Calculated properties

rock salt InSe [Fm-3m] by vdW-DF3-opt2 -> density of states within about 0.2 eV of the Fermi level 0.510 states/eV per atom, mean Fermi velocity 8.227 10⁵ m/s
ScN [P-6m2] by r2SCAN meta-GGA -> volume 11.7 Å³/atom [lab value: ScN (Fm-3m): volume = 10.94 Å³/atom (diffraction)]
LaAgOSe [P4/nmm], -2% strain applied along the [001] axis by r2SCAN+D3(BJ)-ATM -> calculated smallest direct gap 1.712 eV
Pb2Ge3C [Cm] by DFT (PBEsol) -> density of states within about 0.2 eV of the Fermi level 0.150 states/eV per atom
trigonal BaSi2 [P-3m1], under 1 GPa by r2SCAN meta-GGA -> elastic constant C13 32.10 GPa, elastic constant C33 89.13 GPa, elastic constant C44 54.17 GPa, Poisson's ratio (Hill average) 0.210, longitudinal speed of sound in a polycrystal 5.230 km/s, transverse speed of sound in a polycrystal 3.170 km/s [lab value: BaSi2 (Pnma) at ambient pressure: longitudinal speed of sound = 4.1 km/s (measured sound velocity)]
Mg2Pb3 [R-3m] by HSE06 hybrid DFT -> formation energy -0.03 eV/atom
V2MoRu [P4/mmm] by DFT (PBEsol) -> volume 13.5 Å³/atom
delafossite CuInO2 [R-3m], +1% uniaxial strain along [0001] by r2SCAN meta-GGA -> lowest optical phonon at the zone centre (negative if imaginary) 122.7 cm⁻¹, mean lattice thermal conductivity at 300 K 31.24 W/(m K), lattice thermal conductivity across the c axis at 300 K 25.93 W/(m K), lattice thermal conductivity along the c axis at 300 K 41.87 W/(m K), mean lattice thermal conductivity at 300 K with a single isotope of each element 32.00 W/(m K)
AgPN2 [I-42d], under 4 GPa by DFT-LDA -> volume 10.5 Å³/atom
BaNb2O6 [C2/m], -2.4% strain applied along the [001] axis by SevenNet-l3i5 (machine-learned potential) (remark: without LO-TO splitting) -> highest zone-center phonon 826 cm-1
ScMo5 [C2/m] by WC -> density of states within about 0.2 eV of the Fermi level 0.685 states/eV per atom
AgAuCuSbTe4 [P222], at the lattice parameters of AgAuCuVTe4 by TASK -> density of states within about 0.2 eV of the Fermi level 0.770 states/eV per atom
bcc Pt by PET-OMAD-S (machine-learned potential) -> volume 15.2 Å³/atom [lab value: Pt (Fm-3m): volume = 15.09 Å³/atom (diffraction)]
ordered MgSiP1.5Sb0.5 [C2] by r2SCAN meta-GGA -> lowest optical phonon at the zone centre (negative if imaginary) 99.14 cm⁻¹
ordered In0.2Al0.8P0.4Sb0.6 [Cm] by HSE06 hybrid DFT -> highest zone-centre vibration of the computed cell 409.8 cm⁻¹
Ag2InSnSb2 [R3m], -1.5% uniaxial strain along [0001] by HSEsol -> calculated band gap 0.00 eV
Ag2Ru5 [I4/mmm] by r2SCAN meta-GGA -> density of states within about 0.2 eV of the Fermi level 1.012 states/eV per atom, shear modulus (Hill average) 104.1 GPa, Young's modulus (Hill average) 268.5 GPa, elastic constant C11 446.8 GPa, elastic constant C12 75.52 GPa, elastic constant C13 152.4 GPa
RbTlGeCl5Br [Imm2] by HSE06 hybrid DFT -> calculated band gap 3.00 eV
ZnPd2Cu [Fm-3m], under biaxial strain of +1.6% in the (110) plane by r2SCAN+SOC -> density of states within about 0.2 eV of the Fermi level 0.171 states/eV per atom, mean Fermi velocity 9.807 10⁵ m/s, energy relative to the unstrained cell 5.924 meV/atom, mean in-plane stress, positive in tension 4.193 GPa
MnOs2Al3 [Cmmm] by HSE06 hybrid DFT -> magnetic moment 0.00 μB/atom
Ba2Ag5AsSe5S [Cm] by HSE06 hybrid DFT -> electron effective mass 0.50 m_e
Zr2W2C3 [Imm2], on the lattice of Ti2W2C3 by HSE06 hybrid DFT -> density of states within about 0.2 eV of the Fermi level 0.279 states/eV per atom
ScHf3C2S2 [P3m1] by HSE06 hybrid DFT -> calculated band gap 0.00 eV
RuCu2Al2 [P3m1] by HSE06 hybrid DFT -> formation energy -0.21 eV/atom